DFT results

1. SrMgF₄ [P4/mmm, No. 123]: DFT-PBEsol ΔH_f -3.55 eV per atom
2. ZnReN2 [P63/mmc]: DFT (LDA) (remark: doubtful: it includes the strain energy of another functional's geometry) ΔH_f -0.13 eV per atom
3. Re₂Si [I4/mmm, No. 139]: DFT-PBE (remark: doubtful: it includes the strain energy of another functional's geometry) ΔH_f -0.20 eV per atom
4. MnCr2Se4 [C2/m]: DFT-PBEsol ΔH_f -0.46 eV per atom
5. Pb₃CdTe₄ [I4/mmm, No. 139]: PET-OMat-S (machine-learned potential) ΔH_f -0.36 eV per atom
6. ZnSe [P6₃/mmc, No. 194]: PET-OMAD-S+D3(BJ) (machine-learned potential) ΔH_f -0.39 eV per atom; vs lab value: ZnSe (stilleite, F-43m): formation enthalpy -39.1 kcal/mol, or -0.848 eV/atom (298 K)
7. Nb₅Al₂C₃ [R3̄m, No. 166]: DFT-PBEsol ΔH_f -0.63 eV per atom
8. CoPd2Si6 [I4/mmm]: DFT-r2SCAN (remark: doubtful: it includes the strain energy of another functional's geometry) ΔH_f -0.26 eV per atom
9. Li₂CdSiSe₄ [I4̄, No. 82]: PBE+D3(BJ) ΔH_f -0.81 eV per atom
10. GaAlN2 [P3m1]: DFT (LDA) ΔH_f -1.43 eV per atom
11. MgZnSi2O6 [C2/c]: DFT-r2SCAN ΔH_f -2.81 eV per atom
12. CdMgSe₂ [P3m1, No. 156]: DFT-PBEsol ΔH_f -0.89 eV per atom
13. LaIr₃Si₂ [P6/mmm, No. 191]: RPBE (remark: doubtful: it includes the strain energy of another functional's geometry) ΔH_f -0.90 eV per atom
14. K₅CuSe₃ [P6̄2m, No. 189]: DFT-r2SCAN ΔH_f -1.01 eV per atom
15. ScIn₃N₄ [Cm, No. 8]: DFT-PBE (remark: doubtful: it includes the strain energy of another functional's geometry) ΔH_f -0.35 eV per atom
16. MoRuSi [F4̄3m, No. 216]: DFT-PBEsol ΔH_f -0.24 eV per atom
17. Mo₃FeN₄ [P2/m, No. 10]: SevenNet-0 (machine-learned potential) ΔH_f -0.40 eV per atom
18. Ag₃In₃SnSb [Pmm2, No. 25]: PBE+D3 (remark: doubtful: it includes the strain energy of another functional's geometry) ΔH_f 0.05 eV per atom
19. In₃P₂Sb [P3m1, No. 156]: rSCAN (remark: doubtful: it includes the strain energy of another functional's geometry) ΔH_f -0.28 eV per atom
20. Ba₂ZrTiO₆ [Pmm2, No. 25]: rVV10 (remark: doubtful: it includes the strain energy of another functional's geometry) ΔH_f -3.42 eV per atom
21. MgHg₃Zn₂S₆ [P3m1, No. 156]: DFT-PBE ΔH_f -0.53 eV per atom
22. NaCl-type HfC: DFT-r2SCAN ΔH_f -1.14 eV per atom; vs lab value: formation enthalpy -208 kJ/mol (298 K)
23. PtPd₂NiSi₄ [Pm, No. 6]: DFT-r2SCAN (remark: doubtful: it includes the strain energy of another functional's geometry) ΔH_f -0.53 eV per atom
24. Cs₂CuNiF₆ [P4/mmm, No. 123]: PBE+U ΔH_f -2.41 eV per atom
25. Ga₂Al₂SbAs₃ [R3m, No. 160]: DFT-PBE ΔH_f -0.35 eV per atom
26. PtNi5 [C2/m]: PBE+rVV10L (remark: doubtful: it includes the strain energy of another functional's geometry) ΔH_f -0.04 eV per atom
27. SrCaTa₂O₆ [Amm2, No. 38]: SevenNet-0 (machine-learned potential) ΔH_f -2.77 eV per atom
28. Cu₂FeSnS₄ [Fmm2, No. 42]: PET-OMat-S (machine-learned potential) ΔH_f -0.34 eV per atom; vs lab value: Cu2FeSnS4 (I-42m): formation enthalpy -417.3 kJ/mol (298.15 K, calorimetry of reaction from binary sulfides)
29. Pr2FeGe5Si [C2/m]: DFT-PBE ΔH_f -0.46 eV per atom
30. Ta₂O₅ [Cmmm, No. 65]: DFT-PBEsol ΔH_f -2.88 eV per atom; vs lab value: Ta2O5 (orthorhombic): formation enthalpy -2048 kJ/mol
31. α-cristobalite SiO₂: PBE+D3(BJ) ΔH_f -2.67 eV per atom; vs lab value: formation enthalpy -215.95 kcal/mol, or -3.1215 eV/atom (β-cristobalite, 298 K, low-temperature form, below 523 K)
32. Li₂Nb₂O₃Se₃ [R3, No. 146]: SevenNet-l3i5 (machine-learned potential) ΔH_f -1.46 eV per atom